CdTl3SbO5 [P1] / r2SCAN+rVV10 / E_f -1.17 eV atom⁻¹
CuLa4LiO8 [Cmmm] / DFT (PBE) / V/N 13.3 Å³ per atom [experiment: volume = 12.96 Å³/atom (diffraction)]